DFT results

Task: estimate the r²SCAN result for CoGa3O6 in R3.
Answer: largest local magnetic moment (spin contribution) 0.000 Bohr magnetons

Q: What does r2SCAN+D3(BJ) give for t-selenium (at a pressure of 0.5 GPa)?
A: The calculated minimum direct band gap is 1.125 eV.
Measurements on Se (P3221) at ambient pressure find a smallest direct gap of 1.95 eV (at an unstated temperature).

Task: estimate the PBEsol result for FeB-type YNi in Pnma (at 10 GPa).
Answer: average volume per atom 17 A^3/atom
In the lab, YNi (Pnma) at ambient pressure shows a volume of 20.34 Å³/atom (diffraction).

Task: estimate the PBE result for CaSnPbCl6 in P312 (-1.2% biaxial strain in the (0001) plane) (remark: doubtful).
Answer: electron band mass 0.58 mₑ